Simulation summary

At the DFT (r2SCAN) level, tetragonal Ba2BeSi2O7 [P-421m, #113] shows a density of 4.50 g/cm3, a formation energy with respect to competing phases of 57 meV/atom and a crystal binding energy relative to isolated atoms of 6.24 eV/atom.
According to r2SCAN+U, monoclinic LiCrVO3 [C2/m, #12] has a ΔHf of -2.3 eV/atom.
According to r2SCAN+rVV10, cubic K3TaSe4 [I-43m, #217] has a density of 4.07 g/cm3 and a crystal binding energy relative to isolated atoms of 4.04 eV/atom.
Measurements on TlF (Pma2) find a volume of 21.63 Å³/atom (diffraction). At the optB86b-vdW level, cubic thallous fluoride (TlF) [P213, #198] shows a mean atomic volume of 21 Å3/atom.
According to the learned potential PET-MAD, at its own relaxed structure and not DFT's, Na2Rh2Zn4P5 [I4/mmm] has a volume V after geometry optimisation with a machine-learned force field of 18.59 Å3/atom, a MLIP formation energy (MLIP-relaxed structures) of -0.487 eV/atom and an energy relative to competing phases from a machine-learning potential at its own optimized geometries of 93 meV/atom.
According to r2SCAN, on the structure from r2SCAN+rVV10, triclinic Cu2Hg(CN)4 [P1, #1] has a r2SCAN electronic dielectric constant ε∞ of 4.05.
According to DFT (r2SCAN), orthorhombic Tc2MnB3 [Cmcm, #63] has a magnetic energy difference ΔE = E_other − EFM (lowest-energy other order) of -4.8 meV per magnetic atom.
At the DD-r2SCANH with spin-orbit coupling level, cubic NaCaSb [F-43m, #216] shows an energy by which the lowest direct gap exceeds the band gap with the DD-r2SCANH functional of 0.35 eV.
According to DFT (r2SCAN), tetragonal LiBaTaO4 [P4/nmm, #129] has a density of 6.89 g/cm3 and a crystal binding energy relative to isolated atoms of 6.28 eV/atom.
According to r2SCAN+U, cubic Mn7O8(AsO4) [F-43m, #216] has a maximum local magnetic moment of 4.34 μB, a μ_0M_s of 1.58 T, a magnitude of the spin polarization at the Fermi level of 100 % and a magnetic energy difference ΔE = E_other − EFM (lowest-energy other order) of 20 meV per magnetic atom.
At the r2SCAN linear response level, Li3Ni2Ga3O8 [R-3m] (transition: Curie) shows a Weiss constant θ from linear-response Jij of -630 K and a spin-wave bandwidth (linear response) of 184 meV.
At the r2SCAN+rVV10 level, Ra2BaI6 [I4/mmm] shows a calculated lowest direct bandgap of 4.02 eV.
At the r2SCAN+rVV10 level, monoclinic LiCoCl4 [P2/c, #13] shows a density of 3.09 g/cm3, a formation energy with respect to competing phases of 84 meV/atom and a crystal binding energy relative to isolated atoms of 3.23 eV/atom.
According to DFT (PBE), orthorhombic LiSc2GeSi [Cmmm, #65] has a mean atomic volume of 18 Å3/atom.
At the a study of an altermagnet's splitting in HSE06 (with r2SCAN+U's k-mesh correction) level, monoclinic CoVSiO5 [Cc, #9] shows a mean AM spin splitting at the HSE06 level of 0.065 eV.
At the DFT (PBE) level, DyPt2Sb [Pnma] shows a mean atomic volume of 21 Å3/atom.